As measured, GaN (wurtzite, P63mc) has a band gap of 3.4 eV (at Γ). We ran HSE06 on GaN (R3m, #160) and found that its calculated smallest valence-to-conduction band gap at the same k-point is 3.080 eV. When InSbSeTe2 (R-3m, #166) (ordered, space group R-3m, 0% unlike pairs) is calculated with r2SCAN+D3(BJ) (remark: doubtful), the electronic DOS in a window of about ±0.4 eV centered on the Fermi energy is 0.290 states/eV per atom. We ran r2SCAN+D3(BJ) on CsMg3CdSb3 (Pmm2, #25) and found that its calculated E_gap is 1.00 eV. Experimentally, unstrained Bi2O2Se (body-centred tetragonal, I4/mmm) has an electron mass of 0.14 m_e (single crystal, in the basal plane, 10 K, ARPES). We ran PBEsol on Bi2O2Se (I4/mmm, #139) (+0.75% shear, axes [001] and [100]) and found that its electron effective mass m* is 0.16 mₑ. We ran HSE06 on MoS3 (Pnma, #62) and found that its calculated E_gap is 1.48 eV. When TiPtS3Se (Pm, #6) is calculated with rev-vdW-DF2, the V/N is 19.6 Å³ per atom. When Sc2Cu2In (P4/mbm, #127) is calculated with r2SCAN, the electronic DOS in a window of about ±0.2 eV centered on the Fermi energy is 0.651 states/eV per atom. When RbAu2As (Cmcm, #63) is calculated with LDA, the V/N is 28.3 Å³ per atom. We ran r2SCAN on BaCu4P2 (R-3m, #166) ((0001)-plane biaxial strain: -3%, cell clamped out of plane) (remark: doubtful) and found that its E_strain is 25.06 meV/atom. We ran MACE-MPA-0 (machine-learned potential) on CaZnSSe (P63mc) and found that its V/N is 27.7 Å³ per atom. When La2MnO4 (I4/mmm, #139) is calculated with HSE06, the net magnetization is 0.66 μ_B/atom. When KBrF6 (R-3m, #166) is calculated with AM05, the B0 is 17 GPa. We ran r2SCAN+D3(BJ) on CS2 (R-3c) (at 1 GPa) and found that its calculated E_gap is 2.82 eV. We ran HSE06+D3(BJ) on C10H8I2N2Pt (C2/c, #15) and found that its calculated smallest valence-to-conduction band gap at the same k-point is 2.538 eV. When Cu2GaAlO4 (P-3m1, #164) is calculated with PBEsol (remark: doubtful: two programs disagree under PBEsol), the harmonic mean of the directional hole effective masses is 3.143 mₑ. When Ti3S4Te2 (P-3m1) (-2.25% biaxial strain in the (0001) plane) is calculated with LDA, the calculated E_gap is 0.00 eV.